Simulation summary

Q: What does r2SCAN+rVV10 give for Be₂S₅ScSm (space group C222₁)?
A: The volume is 20 Å³ per atom.

Q: What does r2SCAN meta-GGA give for Ag₂FO (space group P3̄m1)?
A: The volume is 14 Å³ per atom.

Q: What does HSE06 hybrid DFT give for O₆Sc₂Sr₃ (space group R3̄c)?
A: The volume is 14 Å³ per atom.

Task: estimate the r2SCAN meta-GGA result for FLaNaO₅V₂ (space group Pmma).
Answer: volume 11 Å³ per atom

Task: estimate the r2SCAN meta-GGA result for CrMoTi₂ (space group Pmma).
Answer: volume 16 Å³ per atom

Q: What does r2SCAN+rVV10 give for BiGaO2 (space group Ibam)?
A: The volume is 18 Å³ per atom.

Task: estimate the r2SCAN+U result for low-temperature orthorhombic CuLa₂O₄.
Answer: volume 14 Å³ per atom
As measured, it has a volume of 13.63 Å³/atom (diffraction).

Task: estimate the r2SCAN meta-GGA result for In₂LiN₅Si₂ (space group P2₁).
Answer: volume 12 Å³ per atom

Q: What does r2SCAN+rVV10 give for HfS₄Sr (space group P2₁)?
A: The volume is 21 Å³ per atom.

Q: What does r2SCAN meta-GGA give for GaSnV₂ (space group I4/mmm)?
A: The volume is 17 Å³ per atom.

Q: What does r2SCAN meta-GGA give for NiMo6S8 (space group P-1)?
A: The volume is 18 Å³ per atom.

Q: What does r2SCAN+rVV10 give for Fe3Sb2 (space group P-6m2)?
A: The volume is 17 Å³ per atom.

Task: estimate the r2SCAN+U result for CoO₆Sc₂Zr (space group Ibca).
Answer: volume 12 Å³ per atom

Q: What does r2SCAN+rVV10 give for HfRu2Te6 (space group Pbca)?
A: The volume is 24 Å³ per atom.

Q: What does r2SCAN meta-GGA give for AcAlO₃ (space group Pm3̄m)?
A: The volume is 12 Å³ per atom.

Task: estimate the r2SCAN meta-GGA result for HfGe2N4 (space group Pbam).
Answer: volume 12 Å³ per atom